NaWO2N in Pmc2_1 by r2SCAN+rVV10 → theoretical band gap 1.70 eV
CdSiP2 chalcopyrite by evGW0 → theoretical band gap 2.10 eV; vs expt.: band gap = 2.3 eV (chalcopyrite)
ordered CuAs1.5P0.5 in R-3 by HSE06 hybrid DFT → theoretical band gap 0.00 eV
LiGaAl in Cmcm by r2SCAN meta-GGA → theoretical band gap 0.00 eV
ordered Sn2.5Si0.5O6P in P2_1 by HSE06 hybrid DFT → theoretical band gap 3.96 eV
Li2HfBr6 in C2/m by r2SCAN+rVV10 → theoretical band gap 3.29 eV
RaCaGe in P4/nmm by HSE06 hybrid DFT → theoretical band gap 0.44 eV
RbPtH in P4/mmm by HSE06 hybrid DFT → theoretical band gap 1.73 eV
Cu4TiS4 in I-42m by DD-r2SCANH with spin-orbit coupling → theoretical band gap 2.28 eV
RbPbCl3 in R3c by HSE06 hybrid DFT → theoretical band gap 3.67 eV
NaAlSiO4 in Cc by HSE06 hybrid DFT → theoretical band gap 6.27 eV
GaSn2Br5 in P-1 by HSE06 hybrid DFT → theoretical band gap 3.11 eV
Hg2GeO4 in Fddd by G0W0 with spin-orbit coupling → theoretical band gap 2.66 eV
Ba3La9AsSe15 in R3 by HSE06 hybrid DFT → theoretical band gap 2.08 eV
B2AsS in P-3m1 by HSE06 hybrid DFT → theoretical band gap 0.75 eV
ordered GaPSe0.75S3.25 in P1 by HSE06+D3 → theoretical band gap 2.95 eV
rock-salt ScN in Fm-3m by HSE06 hybrid DFT → theoretical band gap 0.92 eV; vs expt.: band gap = 0.9 eV
AgInSe in P4/nmm by r2SCAN+rVV10 → theoretical band gap 0.00 eV
La4O5Cl2 in R-3m by r2SCAN+D4 → theoretical band gap 4.21 eV
CH in P-3m1 by r2SCAN+rVV10 → theoretical band gap 3.84 eV
Ba2PtTiO6 in Fm-3m by HSE06 hybrid DFT → theoretical band gap 2.48 eV
KGe2H in P6_3mc by HSE06 hybrid DFT → theoretical band gap 1.25 eV
BeIn2Si4As8 in I-4 by HSE06 hybrid DFT → theoretical band gap 1.46 eV
LiHgBS3 in Cc by HSE06 hybrid DFT → theoretical band gap 3.63 eV
Te3Cl2 in P2/c by HSE06 hybrid DFT → theoretical band gap 1.62 eV; vs expt.: Te3Cl2 (P21/c): optical gap = 1.3 eV (powder, diffuse reflectance)
delafossite AgScO2 by HSE06 hybrid DFT → theoretical band gap 3.53 eV; vs expt.: optical gap = 3.8 eV (powder, diffuse reflectance)
Cd(NH3)I in R-3m by HSE06+D3 → theoretical band gap 1.82 eV
SrMnZnAs2 in P3m1 by HSE06 hybrid DFT → theoretical band gap 1.20 eV
CrBr2 in P42/mnm by r2SCAN+rVV10 → theoretical band gap 0.68 eV
K2ThWO6 in Fm-3m by r2SCAN meta-GGA → theoretical band gap 2.98 eV
rhombohedral CsGeBr3 in R3m by DD-r2SCANH with spin-orbit coupling → theoretical band gap 1.93 eV
NaBaSb in Pnma by HSE06 hybrid DFT → theoretical band gap 1.38 eV